Compound & Theory & Remark & Result & experiment \\
\hline
tetradymite-type Sb$_{2}$SeTe$_{2}$ & HSE06 & - & calculated band gap 0.4 eV & band gap 0.34 eV (296 K, optical transmission) \\
P63/mmc Cd(10-10) on Pbca PdSe2(001) & r2SCAN+rVV10 & - & minimum distance across the interface d$_{min}$ 2.84 Å; potential step due to the interface dipole -0.498 eV & - \\
fcc Ag (111) on rhombohedral RbHoSe$_{2}$ (10-14) & r2SCAN+rVV10 with HSE06 band edges & this method failed a lab check: a barrier's change between two metals on one substrate; 4f levels left out & Schottky barrier to the conduction band 0.757 eV; Schottky barrier to the valence band 1.81 eV & - \\
hexagonal Mg (0001) on a perovskite CaSnO$_{3}$ (001) substrate, coincidence cell 3 & r2SCAN+rVV10 & this method failed a lab check: work of separation & work of separation per unit area 2.69 J m-2 & - \\